[r2SCAN+U] α-NaVO3 (space group C2/c): volume = 13.9 Å³ per atom; vs expt.: NaVO3 (Cc): volume 13.74 Å³/atom (diffraction)